How well do first-principles methods describe C8H14CoO12 (P-1)?

Volume: calculated: r2SCAN+U+rVV10 8.52 Å³/atom | expt.: 9.14 Å³/atom (298 K, diffraction)